Computed values

With PBEsol, we obtain for Sr2PBr (I41/amd) a directionally averaged hole effective mass (harmonic mean) of 0.602 m0, a Voigt–Reuss–Hill shear modulus of 22.52 GPa, a Hill-averaged Young's modulus of 55.43 GPa, a C11 of 95.81 GPa, a C12 of 14.31 GPa and a C13 of 13.52 GPa.
With HSE06, we obtain for BaMgAg2Al (I-4m2) an E_form of -0.20 eV/atom.
With DSH, we obtain for BaAlSnH (P3m1) a computed lowest direct band-gap energy E_dir of 1.536 eV.
Calculations on wurtzite indium bismuthide with LDA (remark: doubtful: it includes the strain energy of another functional's geometry) yield an energy per atom referenced to the P4/nmm structure of 52.43 meV/atom.
With PET-MAD-S 1.6 (machine-learned potential), we obtain for TaW2N3 (Cm) (remark: without LO-TO splitting) a maximum zone-center phonon frequency (no LO-TO splitting) of 516 cm⁻¹.
Calculations on cubic Laves phase TiCr2 (shear strain of +1.12% between the [001] and [110] directions) with r2SCAN yield a DOS within ~0.2 eV of EF of 0.482 states/eV per atom, a strain energy per atom of 0.460 meV/atom and a shear stress σs of 0.973 GPa.
Calculations on BaTiTa2O8 (P-3m1) with MS0 (remark: doubtful: it includes the strain energy of another functional's geometry) yield an E_form of -3.08 eV/atom.
Calculations on disodium tellurite (P321) with PBEsol yield an effective mass of electrons of 1.08 m0.
Calculations on Cr2Se3 (R-3c) with r2SCAN yield an E_form of -0.82 eV/atom. As measured, Cr2Se3 (γ) has a formation enthalpy of -246.7 kJ/mol (298.15 K, from Gibbs energy at 453 K and calorimetric entropies, electrochemical cell).
With r2SCAN+D3(BJ), we obtain for RbAgH2Br4 (I222) a lowest zone-center optical phonon frequency (negative if imaginary) of 18.99 cm⁻¹, a mean high-frequency relative permittivity of 3.187 and a long-wavelength refractive index n∞ averaged over polarisation directions of 1.785.
With LDA, we obtain for hafnium monosilicide (Cmcm) an average volume per atom of 16.3 Å³ per atom. In experiments on HfSi (Pnma), the volume is 16.97 Å³/atom (diffraction).
Calculations on Cs2La2SSe3 (P3m1) with HSE06 yield an E_form of -2.03 eV/atom.
Calculations on Ba4O3 (P-43m) (ε_biax = +3.6% in the (111) plane) with r2SCAN yield an average volume per atom of 32.8 Å³ per atom.
With HSE06, we obtain for Ag5Al (P4/mmm) (remark: without LO-TO splitting) a maximum zone-center phonon frequency (no LO-TO splitting) of 230 cm⁻¹.
Calculations on SrN3I (P21/m) with vdW-DF-cx yield a computed VBM–CBM gap of 2.52 eV.
With r2SCAN, we obtain for LaGeAl3 (I4mm) a ρλ along the c-axis of 13.72 10⁻¹⁶ Ω m².
With SG4, we obtain for BiSeO (I4/mmm) an average volume per atom of 20.1 Å³ per atom.
Calculations on InGa2B2As5 (Imm2) with PBEsol yield an average volume per atom of 19.4 Å³ per atom.
With r2SCAN, we obtain for Co3NiRu4 (Im-3m) a lowest zone-center optical phonon frequency (negative if imaginary) of -111.2 cm⁻¹.
Calculations on RuRh3Al4 (Pmmm) with optB88-vdW yield a DOS within ~0.2 eV of EF of 0.185 states/eV per atom.
Calculations on ScGa2AlN4 (P-4m2) (-2% biaxial strain in the (110) plane) with PBEsol on HSE06 bands + spin-orbit coupling yield a spherically averaged electron mobility μn (300 K) of 645.5 cm²/(V s), a mean electron mobility in the plane of strain at room temperature of 590.1 cm²/(V s), a cross-plane electron mobility (normal to the strained plane, 300 K) of 756.4 cm²/(V s), an isotropically averaged hole mobility (T = 300 K) of 89.55 cm²/(V s), a μh (strain-plane average, 300 K) of 92.15 cm²/(V s) and a p-type carrier mobility at room temperature, perpendicular to the plane of applied strain of 84.34 cm²/(V s).
With DD-r2SCANH, we obtain for epsilon-bismuth(III) oxide a computed VBM–CBM gap of 3.88 eV. Measurements on Bi2O3 (phase not stated) find a band gap of 2.8 eV (300 K, direct).
With HSE06+BSE, we obtain for GaSiO3 (P-31m) an index of refraction at 589 nm (excitons included) of 1.938.
With r2SCAN, we obtain for CsCa4P2As (P4/mmm) (remark: without LO-TO splitting) a maximum zone-center phonon frequency (no LO-TO splitting) of 284 cm⁻¹.